Calculated properties

C1 Hf1 Nb2 (space group Cmmm, No. 65) / MACE-MPA-0 (machine-learned potential) / heat of formation: -0.37 eV/atom
Bi1 Br3 Cl3 Li2 Rb1 (space group P1, No. 1) / HSE06 (remark: doubtful: it includes the strain energy of another functional's geometry) / mixing enthalpy with respect to R-3 RbLi2BiCl6 and R-3 RbLi2BiBr6: -0.135 meV atom⁻¹
Ta2PdAu3 (space group P4mm) / PBEsol (remark: without LO-TO splitting) / top zone-centre optical mode: 173 cm-1
Ba1 P2 S8 Ti1 (space group P-3, No. 147), (0001) in-plane biaxial strain of +4.5%, no out-of-plane cell relaxation / r2SCAN (remark: without LO-TO splitting) / top zone-centre optical mode: 600 cm-1
antifluorite Li2O, +6.75% shear deformation between [001] and [110] / OFR2 / strain energy: 7.572 meV atom⁻¹ / τ: 4.949 GPa
C2 Si1 Ti1 (space group P-4m2, No. 115), uniaxial [100] strain of +2.4% / r2SCAN / cell volume per atom: 11.9 A^3/atom
Ag3 K1 Se4 Ti1 (space group P-43m, No. 215) / PBEsol / static dielectric constant: 6.9
Al2 Fe1 Pt1 (space group P4/mmm, No. 123) / MACE-MPA-0 (machine-learned potential) (remark: without LO-TO splitting) / top zone-centre optical mode: 392 cm-1
Ga1 In2 P3 (space group P3m1, No. 156) / PBEsol / lowest zone-center optical phonon frequency (negative if imaginary): 36.72 cm-1
Bi3 In1 Se3 Te3 (space group R3m, No. 160) / rVV10 (remark: doubtful: the gap is so narrow that the bands may be inverted) / hole effective mass (harmonic mean over directions): 0.304 mₑ
MgHgO2 (space group C2/c) / PBEsol / cell volume per atom: 13.0 A^3/atom
MgZn2O3 (space group I4/mmm), -0.8% biaxial strain in the (001) plane / rigid-ion Morse (force field) / strain energy: 1.308 meV atom⁻¹ / average in-plane stress (tensile positive): -2.896 GPa
Ti2WAl (space group P4/mmm) / WC / heat of formation: -0.29 eV/atom
Ba2 O1 Sb2 Zn2 (space group P6_3/mmc, No. 194) / r2SCAN+D3(BJ)-ATM / calculated smallest direct gap: 1.037 eV
Pb1 Se4 Sr3 (space group P4/mmm, No. 123) / PBEsol (remark: doubtful) / static dielectric constant: 38.1
Ge1 Si9 Sn2 (space group P3m1, No. 156), uniaxial [0001] strain of +1.2% / PBEsol (remark: without LO-TO splitting) / top zone-centre optical mode: 466 cm-1
Au5 Cr1 (space group P2/m, No. 10) / r2SCAN (remark: not the ground state) / density of states within about 0.2 eV of the Fermi energy: 0.323 states/eV per atom / electron spin polarization in an energy window around EF: 2.07 % / largest local spin magnetic moment μ_spin: 3.992 μB
Cd3ZnSe4 (space group Amm2) / PBEsol / lowest zone-center optical phonon frequency (negative if imaginary): 32.91 cm-1
TaAu (space group P4/mmm), on the lattice of TaPt / r2SCAN (remark: without LO-TO splitting) / top zone-centre optical mode: 181 cm-1
LaAuSi (space group I-4m2) / HSE06 (remark: doubtful: it includes the strain energy of another functional's geometry) / heat of formation: -0.88 eV/atom
Ga2 S1 Se1 Te2 Zn1 (space group P1, No. 1), ε_biax = -2% in the (100) plane / PBEsol (remark: doubtful) / average electronic part of the relative permittivity: 9.345 / mean long-wavelength refractive index: 3.057
Ge1 Hg2 Te4 (space group I-4, No. 82), +2.25% shear deformation between [001] and [100] / MACE-MPA-0+D3(BJ) (machine-learned potential) (remark: without LO-TO splitting) / top zone-centre optical mode: 199 cm-1
Al4 Bi2 P1 Sb1 (space group I-4, No. 82) / PBEsol / lowest zone-center optical phonon frequency (negative if imaginary): 50.62 cm-1
B2 O6 Sn1 Ti1 (space group R-3, No. 148) / HLE17 / hole effective mass (harmonic mean over directions): 1.264 mₑ
rock-salt HfN (space group Fm-3m), +3.6% shear strain between [110] and [001] / HSE06 / calculated band gap Eg: 0.00 eV; vs experimental value: unstrained HfN (Fm-3m): band gap 0 eV (a metal, no gap)
Al1 Ga5 N6 (space group Cmmm, No. 65) / r2SCAN (remark: doubtful) / lowest zone-center optical phonon frequency (negative if imaginary): 160.3 cm-1
SrScAg2 (space group P4/mmm) / HSE06 / calculated band gap Eg: 0.00 eV
O6 P2 Ra1 (space group P-31m, No. 162) / PBEsol / cell volume per atom: 12.1 A^3/atom
Rh4As4Se3S (space group R3) / HSE06 / maximum zone-centre phonon frequency ω_max of the modelled cell: 366.3 cm-1 / mixing enthalpy with respect to P213 RhAsS and P213 RhAsSe: 9.231 meV atom⁻¹
Pd4 Ta5 V1 (space group Cmmm, No. 65) / PET-MAD-S 1.6 (machine-learned potential) / heat of formation: -0.26 eV/atom
TaCu2In (space group Fm-3m), +3% biaxial strain in the (110) plane / LDA / density of states within about 0.2 eV of the Fermi energy: 0.536 states/eV per atom / average Fermi velocity: 3.149 10⁵ m/s
zinc-blende BeTe, ε_biax = +1% in the (111) plane / PET-OMAD-S+D3(BJ) (machine-learned potential) / cell volume per atom: 21.6 A^3/atom